{"compound": "Si7C6Ge", "space_group": "Imm2", "system": "+0.8% uniaxial strain along [001]", "method": "DFT (PBE)", "lattice parameter a [Å]": 3.096, "lattice constant b [Å]": 23.02, "lattice parameter c [Å]": 4.560, "calculated density [g/cm³]": 3.489, "avg. NN distance rNN [Å]": 1.935, "d_min(C–first shell) [Å]": 1.881}
{"compound": "ordered InAs0.5Sb0.5", "space_group": "C222, no. 21", "method": "DFT (PBE)", "lattice parameter a [Å]": 3.184, "lattice constant b [Å]": 8.055, "lattice parameter c [Å]": 8.073, "calculated density [g/cm³]": 6.838, "avg. NN distance rNN [Å]": 2.917, "d_min(In–first shell) [Å]": 2.872}
{"compound": "ordered W0.75Mo0.25Te2", "space_group": "Pm, no. 6", "system": "at a pressure of 4 GPa", "method": "PBE+D3(BJ)", "average volume per atom [Å³ per atom]": 23}
{"compound": "10H-zinc sulfide", "space_group": "P6_3mc, no. 186", "system": "at a pressure of 1.5 GPa", "method": "DFT (PBE)", "harmonic mean of the directional hole effective masses [m0]": 0.402, "expt.": "ZnS (phase not stated) at ambient pressure: hole mass = 0.58 m_e (300 K, zincblende and wurtzite not distinguished)"}
{"compound": "Ag2CuSn", "space_group": "Pmm2, no. 25", "system": "ε_biax = +1% in the (010) plane", "method": "DFT (PBE)", "electronic DOS in a window of about ±0.2 eV centered on the Fermi energy [states/eV per atom]": 0.281, "average in-plane stress (tensile positive) [GPa]": 1.139}
{"compound": "SnPbSSe", "space_group": "Pmc2_1, no. 26", "method": "DFT-LDA", "computed band gap [eV]": 0.5}
{"compound": "MgS", "space_group": "P4/nmm", "system": "at 2 GPa", "method": "DFT (PBE)", "average volume per atom [Å³ per atom]": 19, "expt.": "MgS (Fm-3m) at ambient pressure: volume = 17.61 Å³/atom (diffraction)"}
{"compound": "ordered Al0.5Ga0.5As", "space_group": "Cm, no. 8", "method": "PET-OMat-S (machine-learned potential)", "average volume per atom [Å³ per atom]": 24}
{"compound": "Ru3Sb", "space_group": "Pmmn, no. 59", "method": "MACE-MPA-0 (machine-learned potential)", "bulk modulus B0 [GPa]": 234}
{"compound": "CdSnS2", "space_group": "P4/mmm, no. 123", "method": "DFT (PBEsol)", "remark": "without LO-TO splitting", "ω_max(Γ) [cm^-1]": 199}
{"compound": "V2TaCrC4", "space_group": "C2/m, no. 12", "method": "PET-OMat-S (machine-learned potential)", "bulk modulus B0 [GPa]": 251}
{"compound": "In6P5As", "space_group": "P3m1, no. 156", "method": "GFN1-xTB (tight binding)", "GH [GPa]": 21.52, "VRH-averaged elastic modulus E [GPa]": 58.17, "C11 [GPa]": 97.46, "C12 [GPa]": 53.54, "C13 [GPa]": 44.28, "C33 [GPa]": 107.7}
{"compound": "Cs2Mn3SnF12", "space_group": "R-3m", "method": "PBE+U", "average volume per atom [Å³ per atom]": 19}
{"compound": "TiTaSi4", "space_group": "Amm2", "method": "DFT (r2SCAN)", "electronic DOS in a window of about ±0.2 eV centered on the Fermi energy [states/eV per atom]": 0.379}
{"compound": "ZnHgSTe", "space_group": "R3m, no. 160", "system": "cell parameters taken from CdHgSTe", "method": "hybrid DFT (HSE06)", "computed lowest direct band-gap energy E_dir [eV]": 0.256}
{"compound": "ordered Hf0.5Ti0.5N", "space_group": "P-6m2, no. 187", "method": "PET-OMat-S (machine-learned potential)", "lowest Γ-point phonon frequency excluding acoustic modes (imaginary reported as negative) [cm^-1]": 156.2}